Simulation summary

(11-20)-oriented rhombohedral AcCsS2 surface (R3m), 6.6 Å thick / mBEEF (remark: doubtful: it includes the strain energy of another functional's geometry) / γ_surf: 0.6 J/m2
ZrPt6Cu (P4/mmm) / r2SCAN / volume per atom: 15 Å3/atom
trigonal lanthanum lutetium oxide (LaLuO3) (P3m1), (11-20) facet, 3.7 Å thick / AM05 / ionization energy: 4.2 eV
monoclinic ordered Zn0.4Hg0.6Se0.4Te0.6 (Cm) / PBEsol / formation energy per atom: -0.3 eV atom⁻¹
(100)-oriented orthorhombic InMg5 surface (Amm2), 8.1 Å thick / r2SCAN+SOC / WF: 3.5 eV
monoclinic HfIn2Se3 (P2_1/m), freestanding sheet, 2-layer slab / rVV10 / ionization energy: 4.1 eV
orthorhombic Al4Au3MgCa2 (C222), Ge_Al (site 3 of 3), 1 in every 12 substituted / r2SCAN / a: 6.040 Å / length of lattice vector b: 6.050 Å / cell length c: 11.23 Å / mean dopant–neighbour distance over the 5 closest atoms: 2.713 Å / volume change per atom: -0.146 %
orthorhombic Ga5N2P2As (Imm2) / HISS / computed Eg^dir: 1.716 eV / orientationally averaged effective hole mass (harmonic average): 0.297 mₑ
anti-bixbyite zinc nitride, Co_Zn, 1 in every 24 substituted / HSE06 / computed width of the largest electronic gap close to EF: 0.864 eV / computed electronic gap between occupied and empty levels: 0.864 eV / total spin magnetic moment of the cell: 3 μ_B / largest local magnetic moment (spin contribution): 2.496 μ_B [expt.: Zn3N2 (Ia-3): optical gap = 1.52 eV (film, direct transition assumed, optical absorption)]
orthorhombic AlGa2PAs2 (Imm2) / r2SCAN / volume per atom: 22 Å3/atom
D03 Fe3Ge / LDA / magnetization M: 1.3 Bohr magnetons per atom [expt.: saturation moment per atom = 1.323 μB (saturation magnetisation)]
tetragonal RuMoV6 (P4/mmm), Ta_V (site 1 of 3), 1 in every 24 substituted / BEEF-vdW (remark: doubtful: it includes the strain energy of another functional's geometry) / substitution energy E_sub: 0.4 eV
tetragonal PbPt10GeP2 (I4/mmm) / PET-OMat-S (machine-learned potential) / elastic-constant Debye temperature TD: 181.9 K
(100)-oriented tetragonal Zn3Zr2 surface (P4/mbm), 9.7 Å thick / r2SCAN+D3(BJ)-ATM / γ_surf: 2.1 J/m2
(110)-oriented elpasolite-type AlNaCs2F6 surface, 12.1 Å thick / PBEsol / electron affinity χ: 1.6 eV
tetragonal PdPtSc2 (P4/mmm), neutral V_Pd, 32 atoms/cell / r2SCAN / D(E) averaged from about 0.4 eV below to about 0.4 eV above EF: 0.623 states/eV per atom